{"formula": "SbScSeTe₂", "sg": "#160", "case": "two-dimensional (2D) nanosheet, 2 layers", "xc": "PBE+D3(BJ)", "remark": "doubtful", "work function Φ [eV]": 3.27}
{"formula": "ordered CdS₀.₅Te₀.₅", "sg": "#31", "xc": "LDA", "modulus of rigidity (Hill average) [GPa]": 16.77, "VRH Young's modulus [GPa]": 45.50, "VRH Poisson's ratio": 0.357, "longitudinal sound velocity v_l (polycrystalline) [km/s]": 3.674, "shear sound speed (polycrystalline) [km/s]": 1.732, "θ_D from elastic constants [K]": 189.9}
{"formula": "orthorhombic indium monosulfide", "sg": "#58", "xc": "PBEsol0", "calculated energy band gap [eV]": 2.10, "experiment": "band gap 2.07 eV (orthorhombic, 4.2 K)"}
{"formula": "CaLaCu₄Ge₄", "sg": "#12", "case": "Vac_Cu× defect (site 2 of 2), 30-atom cell, from the pure elements", "xc": "MACE-MPA-0 (machine-learned potential)", "energy of formation [eV]": 0.73}
{"formula": "LaYO₃ (lanthanum yttrium oxide)", "sg": "#11", "case": "(010) surface plane, 3.8 Å film", "xc": "r2SCAN", "electron affinity (EA) [eV]": 1.12}
{"formula": "rhombohedral molybdenum disulfide", "case": "two-dimensional (2D) nanosheet, 3 layers", "xc": "PBE+D3(BJ)", "remark": "doubtful", "IP [eV]": 5.16, "experiment": "MoS2 (2H monolayer, P63/mmc): ionisation energy 6.02 eV (monolayer, UPS)"}
{"formula": "Ge2Sc2SeTe4", "sg": "Cm", "xc": "PBEsol", "average distance d_avg from Sc to the 6 nearest atoms [Å]": 2.873}
{"formula": "HfO₂ (hafnium oxide)", "sg": "#164", "xc": "SevenNet-l3i5+D3(BJ) (machine-learned potential)", "heat of formation [eV per atom]": -3.35, "experiment": "HfO2 (phase not stated): formation enthalpy -1113.7 kJ/mol, or -3.8476 eV/atom"}
{"formula": "L12 Cu3Ag", "sg": "Pm-3m", "xc": "r2SCAN", "electronic density of states near the Fermi level (within about 0.4 eV) [states/eV per atom]": 0.298, "modulus of rigidity (Hill average) [GPa]": 48.79, "VRH Young's modulus [GPa]": 131.4, "ΔE_mix vs. Fm3̄m Ag and Fm3̄m Cu [meV/atom]": 101.2, "VRH Poisson's ratio": 0.347, "longitudinal sound velocity v_l (polycrystalline) [km/s]": 4.659}
{"formula": "rhombohedral bismuth telluride", "sg": "#166", "case": "two-dimensional (2D) nanosheet, 2 layers", "xc": "HSE06@PBE", "calculated lowest direct bandgap [eV]": 0.980, "experiment": "bulk Bi2Te3 (R-3m): smallest direct gap 0.18 eV"}
{"formula": "ordered AgGaSe₁.₅S₀.₅", "sg": "#5", "xc": "PBEsol", "volume [Å^3/atom]": 23.3}
{"formula": "GeBiSbTe₄", "sg": "#160", "case": "Vac_Te× defect (next to 3 Ge and 3 Sb), 28-atom cell, from the pure elements", "xc": "SevenNet-0 (machine-learned potential)", "remark": "doubtful: it includes the strain energy of another functional's geometry", "energy of formation [eV]": 1.19}
{"formula": "face-centered tetragonal indium", "case": "(001) surface plane, 11.4 Å film", "xc": "PBE", "surface formation energy [J/m2]": 0.39, "experiment": "In (I4/mmm): mean surface energy 0.63 J/m² (generally measured just below the melting point)"}
{"formula": "NbSiC2", "sg": "P3m1", "case": "V substituting for Nb (site 2 of 3), 1 in 9", "xc": "r2SCAN", "electronic density of states near the Fermi level (within about 0.4 eV) [states/eV per atom]": 0.339}
{"formula": "Ta₄GeC₃", "sg": "#215", "case": "Vac_Ta× defect, 64-atom cell", "xc": "optB88-vdW", "electronic density of states near the Fermi level (within about 0.4 eV) [states/eV per atom]": 0.437}
{"formula": "HCdOCl", "sg": "#186", "xc": "HSE06@PBE", "calculated lowest direct bandgap [eV]": 3.915}